Simulation summary

Within r2SCAN+U and HSE06, MnF3 (C2/c) is found to have an electronic permittivity of 2.74, an ionic permittivity of 3.28, a refractive index of 1.65, a birefringence of 0.072, a reflectance below the gap of 0.061 and an electronic polarisability of 4.43 Å³ per formula unit.

Within r2SCAN and r2SCAN+rVV10, monoclinic BeZnTe₂ (Cm) is found to have an electronic permittivity of 7.27, an ionic permittivity of 1.85, a refractive index of 2.70, a birefringence of 0.043, a reflectance below the gap of 0.211 and an electronic polarisability of 16.3 Å³ per formula unit.

Cs2Li2GeO4 (P-1) was studied in r2SCAN, where its electronic permittivity equals 2.97, its ionic permittivity equals 6.21, its refractive index equals 1.72, its birefringence equals 0.026, its reflectance below the gap equals 0.071 and its electronic polarisability equals 14.3 Å³ per formula unit.

Within HSE06, hexagonal NH₆FeP₂O₆ (P6₃mc) is found to have an electronic permittivity of 2.83, a refractive index of 1.68, a birefringence of 0.144, a reflectance below the gap of 0.065 and an electronic polarisability of 14.1 Å³ per formula unit.

hexagonal WTiMgBa₃O₉ (P6₃mc) was studied in r2SCAN, where its electronic permittivity equals 4.14, its ionic permittivity equals 16.3, its refractive index equals 2.03, its birefringence equals 0.014, its reflectance below the gap equals 0.116 and its electronic polarisability equals 25.2 Å³ per formula unit.

Within r2SCAN, CaZnOS (P63mc) is found to have an electronic permittivity of 4.44, an ionic permittivity of 5.85, a refractive index of 2.11, a birefringence of 0.146, a reflectance below the gap of 0.127 and an electronic polarisability of 8.80 Å³ per formula unit.

Within HSE06, natroxalate (sodium oxalate) is found to have an electronic permittivity of 2.23, a refractive index of 1.49, a birefringence of 0.170, a reflectance below the gap of 0.039 and an electronic polarisability of 6.47 Å³ per formula unit. Experimentally, it has a refractive index of 1.592 (at 589 nm, greatest principal value).

Sc3AsO7 (C2221) was studied in HSE06, where its electronic permittivity equals 4.12, its refractive index equals 2.03, its birefringence equals 0.008, its reflectance below the gap equals 0.116 and its electronic polarisability equals 14.3 Å³ per formula unit.

orthorhombic Na₂RbBO₃ (Pmmn) was studied in r2SCAN, where its electronic permittivity equals 2.50, its ionic permittivity equals 3.95, its refractive index equals 1.58, its birefringence equals 0.049, its reflectance below the gap equals 0.051 and its electronic polarisability equals 7.58 Å³ per formula unit.

Within HSE06, monoclinic Sr₅BaS₆ (C2/m) is found to have an electronic permittivity of 4.22, a refractive index of 2.05, a birefringence of 0.003, a reflectance below the gap of 0.119 and an electronic polarisability of 41.7 Å³ per formula unit.

Within r2SCAN, alpha-strontium metatantalate is found to have an electronic permittivity of 4.47, an ionic permittivity of 42.1, a refractive index of 2.12, a birefringence of 0.191, a reflectance below the gap of 0.128 and an electronic polarisability of 15.2 Å³ per formula unit.

T′-praseodymium cuprate was studied in HSE06, where its electronic permittivity equals 4.75, its refractive index equals 2.18, its birefringence equals 0.268, its reflectance below the gap equals 0.137 and its electronic polarisability equals 13.0 Å³ per formula unit.